First-principles data

1. monoclinic Mn$_{2}$Sb$_{2}$S$_{5}$ (C2/m, no. 12): r²SCAN+rVV10 cell volume per atom 21.7 Å³ per atom
2. monoclinic CoAlB$_{2}$O$_{6}$ (P2$_{1}$/c, no. 14): r2SCAN ε$_{elec}$ from r2SCAN 4.53
3. trigonal SnZrSi$_{2}$Se$_{6}$ (P-31c, no. 163): r²SCAN+rVV10, without spin-orbit coupling, over all directions CBM effective mass 2.50 m₀
4. monoclinic Mg$_{7}$NaK$_{6}$H$_{8}$F$_{13}$ (Cm, no. 8): r2SCAN calculated density 2.61 g/cc, energy relative to the most stable decomposition products 10 meV/atom, E$_{coh}$ per atom 3.71 eV atom⁻¹
5. rhombohedral AlTi$_{2}$B$_{2}$N$_{2}$ (R-3m, no. 166): r2SCAN heat of formation -1.35 eV atom⁻¹
6. rhombohedral NF$_{3}$·3HF (R-3, no. 148): r²SCAN+rVV10 total magnetic moment per atom 0.00 μ_B/atom
7. monoclinic GaLiO$_{2}$ (Cm, no. 8): r2SCAN shear modulus G 50 GPa, elastic modulus (E) 128 GPa
8. orthorhombic YCa$_{3}$Te$_{4}$ (Cmmm, no. 65): r²SCAN+rVV10 total magnetic moment per atom 0.00 μ_B/atom
9. triclinic Sc$_{4}$PdLi$_{2}$Si$_{8}$O$_{24}$ (P-1, no. 2): r2SCAN shear modulus G 51 GPa, elastic modulus (E) 128 GPa
10. rhombohedral Mo$_{16}$S$_{31}$ (R3m, no. 160): r²SCAN+rVV10 shear modulus G 38 GPa, elastic modulus (E) 93 GPa
11. MgZnS2 (I-42d), temperature: 300: Boltzmann equation in r²SCAN average lattice thermal conductivity at room temperature from the Boltzmann transport equation with r2SCAN 14.74 W/(m K), κ$_{lat}$ along the lowest-conductivity axis (T = 300 K, r²SCAN) 14.4 W/(m K), ratio of largest to smallest principal lattice thermal conductivity at room temperature from the phonon Boltzmann equation at the r²SCAN level 1.07, average frequency-normalised phonon linewidth at room temperature (Boltzmann transport, r2SCAN) 1.02 %, relative coherence contribution to the lattice thermal conductivity at room temperature (BTE, r2SCAN) 1.35 %
12. monoclinic In$_{4}$CuTl$_{3}$Se$_{8}$ (P2$_{1}$, no. 4): r²SCAN+rVV10 total magnetic moment per atom 0.00 μ_B/atom
13. monoclinic Ga$_{3}$AsS$_{3}$ (Cm, no. 8): DD-RSH-CAM with spin-orbit coupling computed band gap 2.25 eV
14. orthorhombic AlY$_{2}$LiB$_{8}$ (Amm2, no. 38): PBEsol cell volume per atom 9.9 Å³ per atom
15. wolframite-type MoMnO$_{4}$: r²SCAN+U cell volume per atom 11.4 Å³ per atom [experiment: MoMnO4 (C2/m): volume = 14.23 Å³/atom (diffraction)]
16. TaCu3 (P4/mmm): PBEsol heat of formation 0.05 eV atom⁻¹
17. triclinic ScAu$_{3}$O$_{6}$ (P-1, no. 2): r2SCAN calculated density 9.01 g/cc, energy relative to the most stable decomposition products -19 meV/atom, E$_{coh}$ per atom 4.23 eV atom⁻¹
18. trigonal GaGeP (P3m1, no. 156): r2SCAN Debye-averaged speed of sound 3.89 km s⁻¹, highest acoustic velocity v$_{max}$ over all propagation directions 6.28 km s⁻¹, minimum sound velocity over all directions 3.00 km s⁻¹, acoustic impedance Z (polycrystal) 26.7 MRayl, Cahill–Watson–Pohl κ$_{L}$,min at room temperature 0.84 W/(m K)
19. ZnB2O4 (I-4), (1 0 1)-oriented surface: r2SCAN (remark: may be polar) surface energy γ 1.33 J/m²
20. AuCu3-type In$_{3}$Y: r2SCAN K$_{0}$ 61 GPa
21. hexagonal In$_{2}$Pt$_{2}$Sc (P6$_{3}$/mmc, no. 194): r2SCAN cell volume per atom 21.4 Å³ per atom
22. GaAlGeSiAs2 (P3m1): r²SCAN+rVV10 heat of formation -0.32 eV atom⁻¹
23. MoTe2 (R3m): HSE06+D3 total magnetic moment per atom 0.00 μ_B/atom
24. triclinic Bi$_{2}$OI$_{4}$ (P-1, no. 2), (1 -1 1) surface: r²SCAN+rVV10 surface energy γ 0.19 J/m²